| Compound | Space group | System | Theory | Remark | Result | measured |
|---|---|---|---|---|---|---|
| trigonal Na2As2SnS6 | P-3, No. 147 | - | DFT-LDA | - | average electron effective mass 0.37 m_0 | - |
| monoclinic VLi3P2O8 | C2/m, No. 12 | - | PBE+U | - | ΔHf -2.73 eV atom⁻¹ | - |
| 3R-MoSSe | R3m | at 1 GPa | PBE+D3(BJ) | - | V/N 17.9 Å³ per atom | - |
| tetragonal ordered Cd0.5Hg0.5I2 | P-4m2, No. 115 | - | PBE+D3 | - | ΔHf -0.69 eV atom⁻¹ | - |
| rhombohedral Be2CsBO3F2 | R32, No. 155 | - | HSE06@PBE | - | calculated electronic band gap 7.92 eV | optical gap 8.23 eV (UV absorption edge) |
| monoclinic zirconium platinum nickel silicide Zr2PtNiSi4 | Pm, No. 6 | +2% biaxial strain in (001), no Poisson relaxation | GGA-PBE | - | mean nearest-neighbour distance 2.553 Å; shortest bond length from Ni to its first coordination sphere 2.428 Å; d_max from Ni to its first coordination shell 2.885 Å | - |
| trigonal lead zinc selenide PbZnSe2 | P3m1, No. 156 | under an applied pressure of 2 GPa | LAK | - | average electron effective mass 0.39 m_0 | - |
| TaNbO5 | Pmn21 | - | DFT-LDA | doubtful: it includes the strain energy of another functional's geometry | ΔHf -3.08 eV atom⁻¹ | - |